At the LAK level, MgMn2Rh3 (P4/mmm) shows a magnetic moment of 1.40 μB per atom.
According to mBEEF, magnesium indium selenide (Fd-3m) has a computed E_g of 1.71 eV.
According to AK13, massicot (plumbous oxide) (uniaxially strained by +2% along [010], zero transverse strain) has a median photon energy hν for optical transitions of 6.125 eV.
At the hybrid DFT (HSE06) level, thortveitite (scandium pyrosilicate) (C2/m) (P = 2.5 GPa) shows a computed lowest direct bandgap of 6.634 eV and a harmonic average of the effective mass of holes over crystal directions of 2.851 m_e.
According to DFT (r2SCAN), LaMo2SiGeC (P4mm) has an elastic constant C33 of 273.8 GPa, an elastic constant C44 of 91.08 GPa, a Voigt-Reuss-Hill Poisson ratio ν_VRH of 0.239, an aggregate compressional wave velocity V_P of 6.480 km/s, a speed of sound (shear waves, polycrystal) of 3.794 km/s and a Debye temperature from elastic constants of 490.1 K.
At the hybrid DFT (HSE06) level, FeRuGa (P2_1/m) shows a computed E_g of 0.00 eV.
According to HSE06+D3, Kr (Fm-3m) (+3% biaxial strain in the (111) plane) has a V/N of 57.0 Å3/atom.
At the AM05 level, AgCd2AlTe4 (I-42m) shows a V/N of 32.2 Å3/atom.
According to v2-sregTM, Ta4Re (I4/m) (P = 10 GPa) has a computed E_g of 0.00 eV.
According to r2SCAN+SOC, Ta4W (I4/m) has a V/N of 17.6 Å3/atom.
At the r2SCAN+rVV10 level, ScBi2Te4 (R-3m) shows a V/N of 32.1 Å3/atom.
According to hybrid DFT (HSE06), W2Co2NiRh (C2) has a density of states N(E) averaged over approximately E_F ± 0.2 eV of 0.541 states/eV per atom.
In experiments on CdSe (P63mc), the volume is 28.05 Å³/atom (diffraction). According to MS-B86bl, NaCl-type cadmium(II) selenide has a V/N of 23.3 Å3/atom.
According to SevenNet-l3i5 (machine-learned potential), Tl4F3Br (Pmmm) has a wavenumber of the lowest-lying optical phonon at the Brillouin zone centre (negative if imaginary) of -111.6 cm^-1.
At the PET-OMat-S (machine-learned potential) level, NiNa2CuO4 (P2/m) shows a VRH shear modulus G of 48.23 GPa, a polycrystalline Young's modulus (Hill) of 125.4 GPa, a Voigt-Reuss-Hill Poisson ratio ν_VRH of 0.300, an aggregate compressional wave velocity V_P of 6.093 km/s, a speed of sound (shear waves, polycrystal) of 3.256 km/s and a Debye temperature from elastic constants of 493.0 K.
According to DFT (PBEsol), V6WPd (I4/mmm) has a V/N of 13.4 Å3/atom.